Simulation summary

Compound & Space group & System & Method & Remark & Average volume per atom [Å^3/atom] & experimental value \\
\hline
YIr & P63/mmc & - & HSE06 & doubtful: it relaxed to a cell whose proportions differ from the given one's by over 8% & 22.4 & YIr (Pm-3m): volume 19.65 Å³/atom (diffraction) \\
tetragonal CuIr & P4/nmm, #129 & - & r2SCAN & - & 13.0 & - \\
tetragonal AlGa2As3 & I-4m2, #119 & +1% biaxial strain in the (001) plane & PBEsol+D3(BJ) & - & 22.6 & - \\
monoclinic ordered SnMnS1.5Te0.5 & Pm, #6 & - & HSEsol & - & 26.0 & - \\
tetragonal Ni2Ta3 & I4/mmm, #139 & - & PBEsol & doubtful: it relaxed to a cell whose proportions differ from the given one's by over 8% & 14.8 & - \\
hexagonal NbSe2 & P63/mmc, #194 & - & HSE06+D3(BJ) & - & 19.8 & NbSe2 (P-6m2): volume 22.24 Å³/atom (diffraction) \\
ScLaAl2Si2 & P-3m1 & - & PET-OMAD-S (machine-learned potential) & - & 19.8 & - \\
MoSe2 & R-3m & - & BEEF-vdW & - & 21.2 & - \\
rhombohedral RaPH & R3m, #160 & - & TM & - & 26.2 & - \\
In2SeI4 & I4/mmm & - & optB88-vdW & - & 41.6 & - \\
trigonal ZrInNaF6 & P312, #149 & - & HSE06 & - & 19.4 & - \\
tetragonal ordered Ti0.25Hf0.75 & P4/mmm, #123 & - & WC & - & 20.3 & - \\
triclinic Hg3Sb2BrCl & P1, #1 & - & LDA & - & 31.1 & - \\
triclinic MgLiSc4 & P-1, #2 & - & r2SCAN & - & 23.4 & - \\
SrCa4Mg & P4/mmm & - & PBEsol & - & 39.1 & - \\
tetragonal SnNi3 & I4/mmm, #139 & - & PBEsol & - & 12.4 & SnNi3 (Fm-3m): volume 13.37 Å³/atom (diffraction) \\
tetragonal SnZrHf & I4mm, #107 & - & r2SCAN+SOC & - & 22.1 & - \\
rhombohedral ordered PbHgSe0.5Te1.5 & R-3m, #166 & - & PBEsol & - & 28.8 & - \\
cubic FeCaO3 & - & - & PBEsol & - & 10.3 & - \\
tetragonal TaNa3Se4 & I-42m, #121 & - & SevenNet-0 (machine-learned potential) & - & 32.9 & - \\
orthorhombic Al2O3 & Cmc21, #36 & +3% biaxial strain in the (001) plane & r2SCAN & - & 13.7 & unstrained Al2O3 (R-3c): volume 8.49 Å³/atom (diffraction) \\
cubic ZnBe5 & F-43m, #216 & - & MACE-MPA-0 (machine-learned potential) & - & 8.8 & - \\
cubic SnMgF6 & Fm-3m, #225 & - & PET-OMat-S (machine-learned potential) & - & 16.0 & - \\
trigonal IrLiSe2 & P-3m1, #164 & - & PBEsol & - & 17.7 & - \\